* Hg₄Se₃Te (space group Cm): Stillinger-Weber (force field) shear modulus (Hill average) 17.22 GPa, Young's modulus (Hill average) 46.22 GPa, Poisson's ratio (Hill average) 0.342, longitudinal speed of sound in a polycrystal 2.953 km/s, transverse speed of sound in a polycrystal 1.448 km/s, elastic Debye temperature 156.7 K
* Zn₃MgS₂Se₂ (space group P3m1), +3% uniaxial strain along [1-100]: PBEsol mean transverse strain -0.891 %
* LiAg2Sn (space group Pm-3m): r2SCAN density 7.801 g/cm³, mean distance to the nearest neighbour 2.746 Å, lattice constant a 6.624 Å
* thallium gallium disulfide (TlGaS₂) (space group P3m1): MACE-MPA-0+D3(BJ) (machine-learned potential) elastic constant C44 8.30 GPa, Poisson's ratio (Hill average) 0.254
* Pt₃SSe₅ (space group P3m1), +3% biaxial strain in the (0001) plane, other dimensions held: LDA+SOC density of states within about 0.2 eV of the Fermi level 0.243 states/eV per atom
* ReMoS₄, 2D slab: PW91+SOC density of states within about 0.2 eV of the Fermi level 0.546 states/eV per atom
* cubic strontium molybdate(IV) (space group Pm3̄m): LAK density of states within about 0.2 eV of the Fermi level 0.379 states/eV per atom
* Al₂Ru (space group I4/mmm), -0.5% biaxial strain in the (001) plane: PBEsol lowest optical phonon at the zone centre (negative if imaginary) 253.8 cm⁻¹
* SrSnSe2 (space group R-3m): LDA hole mass (harmonic mean over directions) 0.326 m_e
* SnPtS2Se2 (space group P2/m): rev-vdW-DF2 mean electron mass 0.66 m_e
* 3R-silver aluminate: HSE06@PBE calculated band gap 2.82 eV; vs lab value: band gap = 3.2 eV (3-layer polytype, powder, diffuse reflectance)
* Zn₄Ni₅Si (space group P4/mmm): revTPSS density of states within about 0.2 eV of the Fermi level 0.377 states/eV per atom
* MgCu2-type Pd₂Ba, +2.4% biaxial strain in the (001) plane: PBE+rVV10L calculated band gap 0.00 eV
* tellurium trioxide (TeO₃) (space group R3̄c), at 5 GPa: PBE calculated band gap 1.34 eV; vs lab value: TeO3 (VF3-type rhombohedral (phase I, beta-TeO3), R-3c) at ambient pressure: band gap = 3.25 eV (powder)
* In₂Na₂GeS₆ (space group Cc), +2.25% uniaxial strain along [100]: HSE06@PBE calculated smallest direct gap 3.187 eV; vs lab value: unstrained In2Na2GeS6 (Cc): band gap = 3.17 eV (powder, 298 K, UV-vis diffuse reflectance)
* CdKI₃ (space group Pm3̄m), at 8 GPa: PBEsol (remark: without LO-TO splitting) top optical phonon 211 cm-1